Calculated properties

HgAg3 (111) in Pm-3m, 4.7 Å thick film; LDA; theoretical band gap 0.00 eV
InGa4AlN6 in P3m1, neutral In-on-Ga antisite defect (InGa) (site 3 of 4), supercell size: 36 atoms, reference: pure elements; PBEsol (remark: doubtful: it includes the strain energy of another functional's geometry); formation enthalpy 1.16 eV
KRbSr2Cl6 in Cmmm; PET-MAD-S 1.6 (machine-learned potential); shear modulus (VRH average) 10.28 GPa; Hill Young's modulus EH 26.86 GPa; highest phonon frequency at q = 0 for the cell used in the calculation 242.5 cm-1; ν (Hill average) 0.307; longitudinal wave velocity of the polycrystalline aggregate 3.821 km s⁻¹; polycrystalline transverse sound velocity 2.017 km s⁻¹
ZrNCl in R-3m, atomically thin sheet, 1 monolayer; r2SCAN; theoretical minimum direct band gap 2.467 eV; vs experimental value: bulk ZrNCl (R-3m): smallest direct gap = 3.4 eV (at an unstated temperature, by optical absorption)
pyrite-type PdSe2, Pt on the Pd site (PtPd), 1 out of 8; PBEsol; cell parameter a 6.150 Å; ⟨d⟩ from the doped site to its 6 NNs 2.548 Å; volume change per atom -0.144 %
La4Hf3TiO14 in R-3m; PBE; average volume per atom 14.1 Å3/atom
Sn4SSe7 in Pm; r2SCAN+D3(BJ); cell parameter a 6.587 Å; lattice constant b 3.807 Å; lattice parameter c 12.39 Å
TaNb3AsP3 in Cm, neutral vacant P site (VP) (site 3 of 3), supercell size: 24 atoms, reference: pure elements; optB88-vdW (remark: doubtful: it includes the strain energy of another functional's geometry); formation enthalpy 4.30 eV